rock-salt TiC (space group Fm-3m)
functional: PBE
DOS within ~0.2 eV of EF: 0.151 states/eV per atom
Fermi-surface average of vF: 5.674 10⁵ m/s
Hill shear modulus: 180.2 GPa
Young's modulus (Voigt–Reuss–Hill average): 436.0 GPa
elastic tensor component C11: 512.6 GPa
elastic tensor component C12: 119.1 GPa
measured: shear modulus 186 GPa (face centered cubic), Young's modulus 462 GPa (298 K), C11 515 GPa, C12 113 GPa

Al₃PtRu₄Ti₂ (space group R3m, no. 160), -3% axial strain in the [0001] direction
functional: r2SCAN+rVV10
DOS within ~0.2 eV of EF: 0.311 states/eV per atom
strain energy: 12.86 meV atom⁻¹
applied uniaxial stress (σ > 0 for tension): -10.20 GPa